HSE06+D3 gives AlSCl (P-1, triclinic) a lattice constant a of 13.94 Å, a lattice constant b of 3.651 Å, a lattice constant c of 6.617 Å, a density of 2.065 g/cm³, a mean distance to the nearest neighbour of 2.154 Å and a mean distance from S to its 3 nearest neighbours of 2.294 Å. Experimentally, AlSCl (orthorhombic) has a density of 1.87 g/cm³.
DFT-PBEsol predicts that SnAg<sub>2</sub>CuSe<sub>4</sub> (I-4, tetragonal) has a computed band gap of 0.00 eV.
DFT (LDA) predicts that NiPtSi<sub>4</sub> (R-3m, rhombohedral) has an energy of formation of -0.45 eV/atom.
r2SCAN-L predicts that vanadium (V) (Pm-3n, cubic) has a density of states within about 0.2 eV of the Fermi level of 1.227 states/eV per atom.
r2SCAN+rVV10 predicts that CdMg6S7 (R3m) has a mean electron mass of 0.31 m_e.
DFT-r2SCAN predicts that Co<sub>2</sub>ZrLaSi<sub>2</sub> (P-3m1, trigonal) (ε<sub>biax</sub> = -1% in the (0001) plane) has a density of states within about 0.2 eV of the Fermi level of 0.736 states/eV per atom, an energy relative to the unstrained cell of 2.676 meV/atom and a mean in-plane stress, positive in tension of -2.222 GPa.
rev-vdW-DF2 gives niobium pentoxide (Nb<sub>2</sub>O<sub>5</sub>) (Pmmn, orthorhombic) a computed smallest direct gap of 2.805 eV. In the lab, Nb2O5 (orthorhombic T-phase, Pbam) shows a band gap of 3.42 eV (powder, UV-vis spectroscopy).
PET-MAD-S 1.6 (machine-learned potential) predicts that SnYLaSe (R3m, rhombohedral) has a shear modulus (Hill average) of 25.46 GPa, a Young's modulus (Hill average) of 66.64 GPa, an elastic constant C11 of 83.92 GPa, an elastic constant C12 of 36.36 GPa, an elastic constant C13 of 49.06 GPa and an elastic constant C33 of 88.21 GPa.
r2SCAN+D3(BJ) predicts that TiAs<sub>2</sub>O<sub>6</sub>F<sub>2</sub> (P-3, trigonal) has a volume of 13.9 Å³/atom.
DFT (LDA) gives LuRbTe<sub>2</sub> (R-3m, rhombohedral) a computed smallest direct gap of 1.857 eV.
DFT-PBEsol gives KCsPF<sub>6</sub> (P3m1, trigonal) (remark: doubtful) a volume of 18.0 Å³/atom.
MACE-MPA-0 (machine-learned potential) gives CuSrGe<sub>3</sub> (I4mm, tetragonal) an energy of formation of -0.32 eV/atom.